{"compound": "GeBi2Te4", "space_group": "I-4m2", "measured": "GeBi2Te4 (R-3m): volume 29.61 Å³/atom (diffraction)", "method": "MACE-MPA-0 (machine-learned potential)", "V/N [A^3/atom]": 34}
{"compound": "tetragonal Ba2ZrTiO6", "space_group": "P4/mmm", "system": "(110) biaxial strain, ε = -1.5%", "method": "DFT (PBE)", "V/N [A^3/atom]": 14}
{"compound": "HfZrNbN3", "space_group": "P-3m1", "method": "vdW-DF-cx", "D(E) averaged from about 0.4 eV below to about 0.4 eV above EF [states/eV per atom]": 0.391}
{"compound": "orthorhombic CuCoPtNi", "space_group": "Pmmm", "method": "DFT (PBE)", "D(E) averaged from about 0.2 eV below to about 0.2 eV above EF [states/eV per atom]": 1.263, "spin polarisation near the Fermi level [%]": -64.50, "highest spin moment of any atom [μB]": 1.862}
{"compound": "vanadium diselenide (VSe2)", "system": "2D sheet, fixed VS2 cell", "method": "DFT-LDA", "work function [eV]": 5.1}
{"compound": "trigonal HfZrCrN3", "space_group": "P3m1", "system": "+1.5% [1-100] uniaxial strain, lateral dimensions fixed", "method": "HSE06 hybrid DFT", "magnetic moment [Bohr magnetons per atom]": 0.0}
{"compound": "monoclinic GeSiO4", "space_group": "P21", "system": "(001) biaxial strain, ε = -1%", "method": "HSE06@PBE", "theoretical Eg^dir [eV]": 6.104}
{"compound": "mixed-valence perovskite CsAuI3", "system": "(100) biaxial strain, ε = +1.2%", "measured": "unstrained CsAuI3 (distorted perovskite, I4/mmm): optical gap 1.31 eV (optical reflectivity)", "method": "DFT (PBE)", "theoretical Eg^dir [eV]": 0.826}